AuFrSe [Cmcm, no. 63] was studied in PBEsol, where its ε<sub>∞</sub> (isotropic average) equals 4.906 and its static refractive index n(0) averaged over directions equals 2.215.
In the lab, unstrained TiO2 (anatase, I41/amd) shows a refractive index of 2.5612 (at 589.3 nm). In the lab, unstrained TiO2 (rutile, P42/mnm) shows an electronic permittivity of 7.33 (low temperature). titania-B ([001] axis strained uniaxially by +1%) was studied in r2SCAN+D3(BJ)-ATM, where its ε<sub>∞</sub> (isotropic average) equals 5.521 and its static refractive index n(0) averaged over directions equals 2.350.
Within r2SCAN, F<sub>2</sub>INa [P6<sub>3</sub>/mmc, no. 194] (remark: doubtful) is found to have an ε<sub>∞</sub> (isotropic average) of 2.591 and a static refractive index n(0) averaged over directions of 1.610.
Within PBEsol, BaO<sub>6</sub>Sr<sub>2</sub>Zn<sub>3</sub> [C2, no. 5] is found to have an ε<sub>∞</sub> (isotropic average) of 4.099 and a static refractive index n(0) averaged over directions of 2.025.
Within AM05, Cl<sub>4</sub>LiNa<sub>3</sub> [Imm2, no. 44] is found to have an ε<sub>∞</sub> (isotropic average) of 2.270 and a static refractive index n(0) averaged over directions of 1.506.
Cd<sub>4</sub>S<sub>5</sub>Zn [R3m, no. 160] was studied in PBEsol (remark: doubtful), where its ε<sub>∞</sub> (isotropic average) equals 6.393 and its static refractive index n(0) averaged over directions equals 2.528.
Within PBEsol, LaNa<sub>2</sub>SbTe<sub>4</sub> [P2/m, no. 10] (remark: doubtful) is found to have an ε<sub>∞</sub> (isotropic average) of 10.79 and a static refractive index n(0) averaged over directions of 3.284.
Within AK13, Ca<sub>2</sub>CdO<sub>3</sub> [P-3m1, no. 164] is found to have an ε<sub>∞</sub> (isotropic average) of 3.788, a static refractive index n(0) averaged over directions of 1.946 and a signed birefringence (n<sub>ε</sub> − n<sub>ω</sub>) of -0.031.
Within PBEsol, Be<sub>2</sub>S<sub>3</sub>TeZn<sub>2</sub> [Cm, no. 8] is found to have an ε<sub>∞</sub> (isotropic average) of 6.519 and a static refractive index n(0) averaged over directions of 2.553.
Experimentally, BaTiO3 (P4mm) has a refractive index of 2.365 (at 546 nm). Experimentally, BaTiO3 (tetragonal perovskite, P4mm) has an electronic permittivity of 5.3 (single crystal, ellipsometry). Experimentally, BaTiO3 (tetragonal, P4mm) has a size of the birefringence of 0.055 (single crystal, 298 K, negative, n_c - n_a = -0.055). Within r2SCAN, BaTiO<sub>3</sub> (barium titanium oxide) [R-3, no. 148] is found to have an ε<sub>∞</sub> (isotropic average) of 4.523, a static refractive index n(0) averaged over directions of 2.127 and a signed birefringence (n<sub>ε</sub> − n<sub>ω</sub>) of -0.146.
K2Na2HfTe4 [C222] was studied in r2SCAN, where its ε<sub>∞</sub> (isotropic average) equals 3.747 and its static refractive index n(0) averaged over directions equals 1.936.
At<sub>2</sub>Cd [I-42d, no. 122] was studied in PBEsol, where its ε<sub>∞</sub> (isotropic average) equals 5.814, its static refractive index n(0) averaged over directions equals 2.411 and its signed birefringence (n<sub>ε</sub> − n<sub>ω</sub>) equals 0.020.
Within PBEsol, GeIrV [F-43m, no. 216] (remark: doubtful) is found to have an ε<sub>∞</sub> (isotropic average) of 30.80, a κ<sub>l</sub>,avg (300 K) of 31.98 W/m·K, a Tr(κ<sub>L</sub>)/3 at 300 K with zero isotopic mass variance of 32.83 W/m·K and a static refractive index n(0) averaged over directions of 5.550.
As<sub>5</sub>Hg<sub>4</sub>P<sub>3</sub> [P1, no. 1] was studied in SOGGA (remark: doubtful), where its ε<sub>∞</sub> (isotropic average) equals 16.08 and its static refractive index n(0) averaged over directions equals 4.010.
Within LDA+U, Cu<sub>2</sub>O<sub>4</sub>ScY [P-3m1, no. 164] is found to have an ε<sub>∞</sub> (isotropic average) of 4.771, a static refractive index n(0) averaged over directions of 2.184 and a signed birefringence (n<sub>ε</sub> − n<sub>ω</sub>) of -0.095.
Within PBEsol, AsCsSr [P4/nmm, no. 129] (remark: doubtful) is found to have an ε<sub>∞</sub> (isotropic average) of 6.362 and a static refractive index n(0) averaged over directions of 2.522.